Y2Si2O7 (P21/m): theory against experiment

### Volume
| source | value | notes |
|---|---|---|
| measured | 12.79 Å³/atom | diffraction |
| DFT (r2SCAN) | 12.85 Å³/atom | calculated |
| r2SCAN+rVV10 | 12.72 Å³/atom | calculated |
| MACE-MPA-0+D3(BJ) (machine-learned potential) | 13.04 Å³/atom | calculated |
| DFT (PBEsol) | 12.74 Å³/atom | calculated |
| hybrid DFT (HSE06) | 12.87 Å³/atom | calculated |
| SevenNet-0 (machine-learned potential) | 13.3 Å³/atom | calculated |
| r2SCAN+D3(BJ) | 12.72 Å³/atom | calculated |
| PET-OMat-S+D3(BJ) (machine-learned potential) | 12.9 Å³/atom | calculated |
| MACE-MPA-0 (machine-learned potential) | 13.34 Å³/atom | calculated |
| PET-OMat-S (machine-learned potential) | 13.2 Å³/atom | calculated |
| r2SCAN+D3(BJ)-ATM | 12.75 Å³/atom | calculated |
| DFT (PBE) | 13.19 Å³/atom | calculated |